Calculated properties

compound	symmetry	system	functional	remark	result	observed
AlNbO4	Cmmm	-1% biaxial strain in the (100) plane	LDA	-	computed electronic band gap 1.4 eV	-
SrAg2PbS4	I-42m	-	PET-MAD-S 1.6 (machine-learned potential)	-	cell volume per atom 24 Å³ per atom	-
Rb2GeSeTe	P2_1/m	-	r²SCAN	-	formation energy from the elements -0.9 eV/atom	-
Mg2La3In	P4/mmm	-	HSE06	doubtful: it includes the strain energy of another functional's geometry	formation energy from the elements -0.3 eV/atom	-
NaYAs2O7	C2	+1% uniaxial strain along [100]	PET-OMAD-S (machine-learned potential)	-	cell volume per atom 15 Å³ per atom	-
W2Mo2Ge3Si5	P4mm	-	SevenNet-l3i5 (machine-learned potential)	-	formation energy from the elements -0.3 eV/atom	-
PdPt3Al8	Pm-3m	-	SCAN+rVV10	-	formation energy from the elements -1.1 eV/atom	-
Hf2TiFe6Sn3	Immm	-	HISS	-	cell volume per atom 14 Å³ per atom	-
Cu3In	Pm-3m	-	mBEEF	-	computed electronic band gap 0.0 eV	-
GaPOS3	P1	-1.2% uniaxial strain along [001]	r²SCAN	-	static k value 7	-
SnSi5	Imm2	-1.5% uniaxial strain along [001]	PET-OMAD-S (machine-learned potential)	-	E_strain 1.194 meV/atom; uniaxial stress (tension positive) -1.122 GPa	-
LuZnPO	R-3m	-1.6% uniaxial strain along [1-100]	r²SCAN	-	E_strain 2.145 meV/atom; uniaxial stress (tension positive) -2.736 GPa	-
Sc4C2SbTe	P-6m2	-	SevenNet-0 (machine-learned potential)	-	softest optical mode frequency at q = 0 (negative if unstable) 61.26 cm-1	-
Mg2ZrO4	C2/m	-	r²SCAN	-	density 3.756 g/cm³; mean nearest-neighbor separation 1.982 angstrom; a-axis length 10.93 angstrom; length of lattice vector b 3.335 angstrom; lattice parameter c 5.147 angstrom; ∠(a, c) of the conventional cell 106.1 deg	-
indium monoantimonide (InSb)	I4/m	-	HISS	-	cell volume per atom 27 Å³ per atom	InSb (F-43m): volume = 33.85 Å³/atom (diffraction)
Cd3In2O6	R3m	-	DD-r2SCANH	-	computed electronic band gap 1.8 eV	-
ZnPb4SSe4	Imm2	-	r²SCAN	-	density 7.636 g/cm³; mean nearest-neighbor separation 2.861 angstrom; a-axis length 4.138 angstrom; length of lattice vector b 6.057 angstrom; lattice parameter c 21.55 angstrom; mean distance d_avg of the 4 nearest atoms from the Pb site 2.998 angstrom	-
Be2Zn2SeS3	C2	-	DSH	-	computed minimum vertical band gap 4.365 eV	-
MoZnAl2	I-4m2	-	r²SCAN	-	formation energy from the elements -0.3 eV/atom	-
LiSr2AgO4	P4/mmm	-	PBEsol	without LO-TO splitting	ω_max(Γ) 581 cm-1	-
Ga4AlBN6	R3	-	PBEsol	-	softest optical mode frequency at q = 0 (negative if unstable) 160.0 cm-1; relative permittivity εr (electronic contribution, averaged over directions) 5.591; orientationally averaged refractive index in the long-wavelength limit 2.365; linear birefringence (e-ray index minus o-ray index) 0.066	-
TlGaAl3As5	Imm2	-	PBEsol	-	softest optical mode frequency at q = 0 (negative if unstable) 34.59 cm-1	-
zinc diphosphide (ZnP2)	I4_122	-	MN15-L	-	mh* (harmonic average over directions) 0.286 m_0	ZnP2 (P21/c): hole mass = 4.27 m_e (along a, exciton reflectivity and transmission spectra)
Ba3Lu2O7	I4/mmm	at 3 GPa	r²SCAN	without LO-TO splitting	ω_max(Γ) 564 cm-1	-
silver bismuthate (AgBiO3)	C2/m	-	r²SCAN	-	softest optical mode frequency at q = 0 (negative if unstable) 64.43 cm-1	-
TiVN	P4/nmm	-	HSE06	-	electronic density of states near the Fermi level (within about 0.2 eV) 0.316 states/eV per atom; polycrystalline shear modulus in the Voigt-Reuss-Hill approximation 148.4 GPa; Hill Young's modulus EH 373.0 GPa; elastic stiffness coefficient c11 428.1 GPa; elastic stiffness coefficient c12 170.2 GPa; elastic stiffness coefficient c13 154.7 GPa	-
HfVS4	P2/m	-	BEEF-vdW	doubtful: it relaxed to a cell whose proportions differ from the given one's by over 8%	formation energy from the elements -1.2 eV/atom	-
La2PdZnAs2O2	P-4m2	-0.8% uniaxial strain along [100]	r²SCAN	without LO-TO splitting	ω_max(Γ) 425 cm-1	-
InGa3P2Sb2	C2	-	SG4	-	effective mass of electrons 0.05 m_0	-
Sr2Mn2SnGe	Imma	-	HSE06	not the ground state; doubtful	formation energy from the elements -0.5 eV/atom	-
Ir3Au	Cmmm	-	TM	-	cell volume per atom 15 Å³ per atom	-
PdNi2AgCu2	Cmmm	-	HSE06	doubtful	cell volume per atom 16 Å³ per atom	-